Calculated properties

DFT-PBEsol run on Ga7P2N4Sb (space group R3m) finished: N(E) within ~0.4 eV of EF = 0.138 states/eV per atom
DFT-HSE06 run on Sr3RuFe2O9 (space group P-3m1, trigonal), ε_biax = -0.5% in the (11-20) plane finished: calculated Eg = 0.0 eV
r²SCAN+D3(BJ)-ATM run on Sr2GaP2O8F2 (space group P21/c, monoclinic), (001)-plane biaxial strain: +1.5%, cell clamped out of plane finished: calculated Eg = 0.0 eV
DFT-r2SCAN run on Zn2P2O7 (space group P21/c, monoclinic) finished: mean distance between the Zn site and its first-shell neighbors = 2.076 Å
EAM (force field) run on γ-TiCu (space group P4/nmm) finished: volume = 15 Å³/atom [observed: volume = 14.22 Å³/atom (diffraction)]
SevenNet-l3i5 (machine-learned potential) run on Hf3Sn2 (space group P4/mbm, tetragonal) finished: E_form = -0.3 eV/atom
DFT-HSE06 run on Hf2N2Se (space group P-3m1) finished: calculated Eg = 1.4 eV
DFT-r2SCAN run on Ca2AgAuAs2 (space group P-6m2, hexagonal) finished: volume = 22 Å³/atom
r²SCAN+rVV10 run on Nb2SnReSe8 (space group Cm, monoclinic) finished: distance from selenium to the closest atom in its first coordination shell = 2.507 Å, largest Se–ligand distance in the first coordination shell = 2.732 Å
HISS run on Sr2Cu2CdGe3 (space group Amm2) finished: calculated Eg = 0.0 eV
DFT (LDA) run on Al6N5Sb (space group R3) finished: calculated direct gap Eg,dir = 1.296 eV
MACE-MPA-0 (machine-learned potential) run on Hf4InC3 (space group P63/mmc) finished: bulk modulus K = 185 GPa